Simulation summary

CuAu-ordered copper indium disulfide, +1% biaxial strain in the (001) plane; DFT-PBEsol; wavenumber of the lowest-lying optical phonon at the Brillouin zone centre (negative if imaginary): 65.44 cm^-1
rhombohedral lanthanum aluminium oxide, -4.5% biaxial strain in the (0001) plane, other dimensions held; SG4; wavenumber of the lowest-lying optical phonon at the Brillouin zone centre (negative if imaginary): 180.9 cm^-1; average high-frequency dielectric constant: 4.867; polarization-averaged long-wavelength refractive index: 2.206; double refraction (ne − no): 0.000 [measured: unstrained LaAlO3 (R-3c): refractive index = 2 (single crystal, at 611 nm); unstrained LaAlO3 (perovskite, R-3c): electronic permittivity = 4.51 (single crystal, FTIR reflectivity with factorized TO-LO fit)]
TiTaCr4 [F-43m], -2% biaxial strain in the (110) plane; r2SCAN+rVV10; electronic density of states near the Fermi level (within about 0.2 eV): 0.560 states/eV per atom; energy difference ΔE with respect to the unstrained lattice: 12.91 meV atom⁻¹; average of the two in-plane principal stresses (tension taken as positive): -7.869 GPa
InMnGaF₆ [P312, #149]; AM05; atomic volume: 16.9 Å³ per atom
Mg₄TiAg [P4/mmm, #123]; PET-MAD-S 1.6 (machine-learned potential); elastic stiffness coefficient c44: 58.55 GPa; Poisson's ratio (Voigt–Reuss–Hill average): 0.304; isotropic aggregate VP: 4.888 km/s; transverse sound velocity vt of the polycrystalline aggregate: 2.592 km/s; elastic-constant Debye temperature TD: 318.9 K
AgZnAsO4 [I-4], +1.5% biaxial strain in the (001) plane, other dimensions held; DFT-r2SCAN; wavenumber of the lowest-lying optical phonon at the Brillouin zone centre (negative if imaginary): 49.97 cm^-1; average high-frequency dielectric constant: 3.407; polarization-averaged long-wavelength refractive index: 1.846; double refraction (ne − no): -0.065
ordered Hf₀.₂Ti₀.₈S₂ [C2/m, #12], +0.8% biaxial strain in the (001) plane; r2SCAN+rVV10; atomic volume: 20.2 Å³ per atom
Y₂Pd₂PBiO₂ [P4mm, #99]; DFT-PBEsol; bulk modulus B0: 72 GPa
sodium nickel dioxide [P2₁/c, #14], +1.5% shear strain between [100] and [010]; GAM; magnetization M: 0.25 μ_B/atom
Li2ZnSnS3Se [P1]; PET-MAD-S 1.6 (machine-learned potential); wavenumber of the lowest-lying optical phonon at the Brillouin zone centre (negative if imaginary): 90.64 cm^-1
GaAl₃N₃P [Amm2, #38]; HISS; computed direct gap Eg,dir: 0.807 eV; hole effective mass mh* harmonically averaged over directions: 0.325 mₑ; G_Hill: 98.41 GPa; VRH Young's modulus: 247.1 GPa; Poisson's ratio (Voigt–Reuss–Hill average): 0.256; empirical Vickers hardness estimate: 14.86 GPa
Sc₂AsSe [P6₃/mmc, #194], on the lattice of Sc2AsTe; DFT-PBEsol; phonon-limited basal-plane resistivity at 300 K: 26.15 micro-ohm cm; c-axis resistivity due to electron-phonon scattering at 300 K: 115.7 micro-ohm cm; λep: 0.314; electronic mean free path at T = 300 K: 5.335 nm
K₂TeCl₄I₂ [I4/m, #87]; DFT-HSE06; computed electronic band gap: 2.60 eV
orthorhombic lanthanum indium oxide, -2.25% uniaxial strain along [100], other dimensions held; r2SCAN+D4; computed direct gap Eg,dir: 3.649 eV
Ca₃STe₂ [P-3m1, #164]; optB88-vdW; enthalpy of formation: -2.03 eV/atom
ordered Mg₀.₂₅Cd₀.₇₅S₀.₂₅Te₀.₇₅ [Pm, #6]; DFT-HSE06; computed electronic band gap: 1.32 eV
Mo2WB6 [R-3m]; DFT-r2SCAN; electronic density of states near the Fermi level (within about 0.4 eV): 0.375 states/eV per atom
BaPtSn [P-6m2, #187]; AM05; electronic density of states near the Fermi level (within about 0.2 eV): 0.798 states/eV per atom; mean Fermi velocity ⟨vF⟩: 4.305 10⁵ m/s
ordered Mg₀.₅Zn₀.₅SiP₂ [I-4, #82]; DFT-PBEsol; hole effective mass mh* harmonically averaged over directions: 0.304 mₑ; G_Hill: 41.66 GPa; VRH Young's modulus: 107.2 GPa; elastic stiffness coefficient c11: 125.6 GPa; elastic stiffness coefficient c12: 60.56 GPa
Rb₂KZrOF₅ [I4mm, #107]; SevenNet-l3i5 (machine-learned potential); atomic volume: 20.3 Å³ per atom
LaMgGa2Al [I-4m2]; DFT-r2SCAN; electron-phonon resistivity at 300 K: 41.5 micro-ohm cm
V₄W [R-3m, #166]; DFT-PBEsol; wavenumber of the lowest-lying optical phonon at the Brillouin zone centre (negative if imaginary): 185.5 cm^-1
niobyl phosphate [P4/nmm, #129]; r2SCAN+D3(BJ)-ATM; atomic volume: 12.0 Å³ per atom [measured: NbPO5 (P4/n): volume = 11.97 Å³/atom (diffraction)]
MgCdHg2S4 [Pm]; DFT-PBEsol; electron effective mass m*: 0.10 mₑ
SrBiBS₄ [C2/m, #12]; DFT-PBEsol (remark: without LO-TO splitting); top zone-centre optical mode: 893 cm^-1
H2HgNCl [Pmma], -0.5% uniaxial strain along [010]; G0W0+BSE; binding energy of the lowest zero-momentum exciton: 0.572 eV; BSE refractive index at 589 nm: 1.928
YSc2InN4 [P4mm], +2.25% biaxial strain in the (001) plane; GW (G₀W₀@r2SCAN); computed electronic band gap: 1.43 eV
BaTa₂F₆ [P-31m, #162]; DFT-HSE06; electron effective mass m*: 0.25 mₑ
IrGe2 [Pnnm]; DFT-PBEsol; enthalpy of formation: -0.26 eV/atom
Lu₃C₂ [P-3m1, #164]; DFT-HSE06; elastic stiffness coefficient c33: 79.79 GPa; elastic stiffness coefficient c44: 9.74 GPa; Poisson's ratio (Voigt–Reuss–Hill average): 0.277; isotropic aggregate VP: 3.360 km/s; transverse sound velocity vt of the polycrystalline aggregate: 1.867 km/s; elastic-constant Debye temperature TD: 229.4 K
CoCu [Pm-3m, #221]; PBEsol+DMFT; maximum dynamically screened moment of a d shell in the paramagnetic state: 1.229 μB; instantaneous d-shell moment (maximum over sites): 1.703 μB; quasi-particle mass in units of the bare band mass: 3.441
CaMg3P2N6 [P1]; DFT-r2SCAN; computed direct gap Eg,dir: 4.484 eV